First-principles data

HSE12 gives Rb2LiAlH6 (Fm-3m) a calculated bandgap energy of 3.6 eV. optB88-vdW predicts that ordered In0.5Ga0.5P0.75As0.25 (Pm) ((001) plane strained biaxially by +1.5%) has a mean atomic volume of 25 A^3/atom. HSE06 predicts that PdNi3Ge2 (P4mm) (remark: doubtful: it includes the strain energy of another functional's geometry) has a ΔH_f of -0.4 eV atom⁻¹. r²SCAN gives SrAu2Zn2 (P4/nmm) a bulk modulus B of 75 GPa. r²SCAN+D3(BJ) gives C6H4IN3 (Fdd2) a minimum optical phonon frequency ω_min at the Γ point (imaginary modes negative) of 19.54 cm⁻¹, a mean electronic dielectric constant ε_∞ of 3.272 and a direction-averaged n(0) of 1.809. PET-OMat-S (machine-learned potential) predicts that AgAl3P2Se2 (P-4m2) has a mean atomic volume of 23 A^3/atom. r²SCAN gives Hg2PbSiAs4 (I-42m) a density of electronic states g(E) within roughly 0.2 eV on either side of the Fermi level of 0.209 states/eV per atom. GGA-PBEsol gives MgBeCd4S6 (Cm) (on the lattice of MgBeHg4S6) an average electron effective mass of 0.19 m0. WC gives K2Pd2CoS4 (Fmmm) (no spin) (remark: doubtful: it includes the strain energy of another functional's geometry) an energy relative to the ferromagnetically initialized state of 243.8 meV per Co atom. r²SCAN gives PuOs2Ge2 (I4/mmm) a total magnetic moment per atom of 1.1 μB/atom. LDA gives CoFePtNi (P4mm) a total magnetic moment per atom of 1.4 μB/atom. As measured, Fe0.25Co0.25Ni0.25Pt0.25 (alloy, Fm-3m) has a saturation moment per atom of 1.456 μB (50 K, isothermal magnetization curve). MACE-MPA-0 (machine-learned potential) predicts that Hf2TiCrN4 (Imma) (ordering with Imma symmetry, 46% of pairs unlike) has a ΔH_f of -1.4 eV atom⁻¹. r²SCAN predicts that Sr4Zr3HfO12 (P4/mmm) (at 2 GPa) has a unit-cell edge length a of 4.123 Å, a unit cell dimension c of 16.50 Å, a volumetric mass density of 5.889 g/cc, an average nearest-neighbor distance ⟨d_NN⟩ of 2.228 Å and a mean distance between the hafnium site and the 6 closest atoms of 2.054 Å. GW (G₀W₀@r²SCAN) gives BaTi2O5 (Pnma) (+1.5% (100) biaxial strain, out-of-plane dimension fixed) a calculated bandgap energy of 4.8 eV. Experiment gives unstrained BaTi2O5 (C2) a band gap of 3.4 eV (single crystal, optical absorption edge). HSEsol predicts that ordered Ba0.25Sr0.5Ca0.25MgCoSn2 (I4/mmm) (lattice fixed to that of BaSr2CaMg4Co4Ga8) has a calculated bandgap energy of 0.0 eV. GGA-PBEsol gives WCo7 (Fm-3m) (+1% biaxial strain in the (001) plane) a density of electronic states g(E) within roughly 0.2 eV on either side of the Fermi level of 1.042 states/eV per atom, a near-E_F spin polarization of -49.16 %, a maximum spin magnetic moment on a single atom of 1.830 Bohr magnetons, a magnetocrystalline anisotropy energy (MAE, easy axis positive) of -0.035 meV/atom, a magnetocrystalline anisotropy energy density (positive for an easy axis) of -0.516 MJ/m³ and a μ_orb of the most magnetic element of 0.051 Bohr magnetons. HSE06 gives ZrVS2 (Pmma) a total magnetic moment per atom of 0.4 μB/atom. optB88-vdW gives ordered Cs0.5Rb0.5BrI2 (R-3m) a harmonic mean of the directional hole effective masses of 1.876 m0. DD-r²SCANH predicts that Li7TaO6 (R3) (+1% biaxial strain in the (10-10) plane, other dimensions held) has a calculated minimum direct energy gap of 7.764 eV. revM06 gives MgAg2GeTe4 (I-42m) a calculated bandgap energy of 2.2 eV. revTPSS predicts that Pb2CdSTe2 (I4/mmm) has a calculated minimum direct energy gap of 1.030 eV. r²SCAN gives Mo5Co (C2/m) a mean atomic volume of 15 A^3/atom. HSE06 predicts that ordered Si1.5Sn0.5C (P3m1) ((0001) plane strained biaxially by +1.5%) has a calculated bandgap energy of 0.0 eV. MACE-MPA-0 (machine-learned potential) gives Ag4Sn (C2/m) (remark: doubtful) a minimum optical phonon frequency ω_min at the Γ point (imaginary modes negative) of 70.29 cm⁻¹. LDA (VWN) gives Ni4AgAl5 (P4/mmm) (remark: doubtful) a density of electronic states g(E) within roughly 0.2 eV on either side of the Fermi level of 0.368 states/eV per atom. HSE06+D3 gives CB4Cl6O (R3m) (+1.5% shear deformation between [0001] and [11-20]) (remark: doubtful: two programs disagree under rVV10) an average electron effective mass of 2.54 m0. GGA-PBEsol predicts that CdTiO3 (Pnma) (+1.6% uniaxial strain along [001], other dimensions held) has a median energy of optical transitions of 4.574 eV, a strain-induced change in total energy of 2.584 meV/atom and a σ (uniaxial, tension positive) of 5.130 GPa. PET-OMat-S (machine-learned potential) predicts that SrZn2Te3 (P-3m1) has a mean atomic volume of 28 A^3/atom. OFR2 gives CsHgGaF6 (P312) a mean atomic volume of 19 A^3/atom. r²SCAN gives Co3Ni2Cu2 (R3m) (at a pressure of 3 GPa) a unit-cell edge length a of 2.464 Å, a unit cell dimension c of 42.87 Å, a volumetric mass density of 9.312 g/cc, an average nearest-neighbor distance ⟨d_NN⟩ of 2.448 Å, a minimum first-shell distance around Cu of 2.464 Å and a d_max from Cu to its first coordination shell of 2.542 Å. MACE-MPA-0 (machine-learned potential) predicts that PbGeSO6 (P312) (remark: without LO-TO splitting) has a highest optical phonon frequency at Γ of 713 cm⁻¹. HSE06 gives Fe7Ni (Pmmm) ((001) plane strained biaxially by -1.5%) a calculated bandgap energy of 0.0 eV.